Simulation summary

Formula	Space group	Case	Theory	Result	experiment
NaSO2	P2/c, no. 13	-	r2SCAN-L	calculated minimum vertical band gap 2.526 eV	-
BiSb3Te6	P21/m, no. 11	-	DFT-PBEsol	calculated minimum vertical band gap 0.450 eV	BiSb3Te6 (alloy, R-3m): band gap 0.17 eV (FTIR absorption edge)
Ba2PbF6	Immm	(001) surface, 6.4 Å film	DFT-HSE06	calculated minimum vertical band gap 6.186 eV	-
InSiTe3	C2/m, no. 12	atomically thin sheet, 2 layers	HISS	calculated minimum vertical band gap 1.548 eV	-
ordered Mg0.4Zn0.6S0.2Se0.8(010) surface	Cm, no. 8	8.1 Å film	DFT-r2SCAN	calculated minimum vertical band gap 2.921 eV	-
Ga2AsSb	Pmn21	-	DFT-HSE06	calculated minimum vertical band gap 0.608 eV	GaAs0.5Sb0.5 (alloy, F-43m): band gap 0.81 eV
ordered In0.25Ga0.75P0.25As0.75(010) surface	P1, no. 1	4.0 Å film	DFT-HSE06	calculated minimum vertical band gap 2.519 eV	-
Sr2TeBr2(11-20) surface	P-3m1, no. 164	9.5 Å film	HSE12	calculated minimum vertical band gap 3.861 eV	-
InGaSe3(010) surface	Cc, no. 9	6.0 Å film	DFT-HSE06	calculated minimum vertical band gap 2.463 eV	-
ordered Mg0.5Zn0.5S(100) surface	Pnma, no. 62	9.4 Å film	DFT-r2SCAN	calculated minimum vertical band gap 2.797 eV	-
CdS(11-20) surface	R3m, no. 160	6.2 Å film	DFT-HSE06	calculated minimum vertical band gap 2.916 eV	bulk CdS (wurtzite, P63mc): band gap 2.5 eV
AgBS2(001) surface	P21, no. 4	14.2 Å film	HISS	calculated minimum vertical band gap 2.536 eV	-
LiZrPtGa	F-43m	-	HSE12	calculated minimum vertical band gap 2.565 eV; directional harmonic mean hole mass ⟨1/m_h*⟩⁻¹ 0.642 m_0	-
CaPtAs(110) surface	Pmc21, no. 26	11.7 Å film	DFT-r2SCAN	calculated minimum vertical band gap 0.338 eV	-
ordered Ga0.2Al0.8P0.8As0.2(010) surface	Cm, no. 8	7.8 Å film	DFT-HSE06	calculated minimum vertical band gap 2.251 eV	-
Mg2ZnS2Se(110) surface	Cmc21, no. 36	18.0 Å film	DFT-HSE06	calculated minimum vertical band gap 3.892 eV	-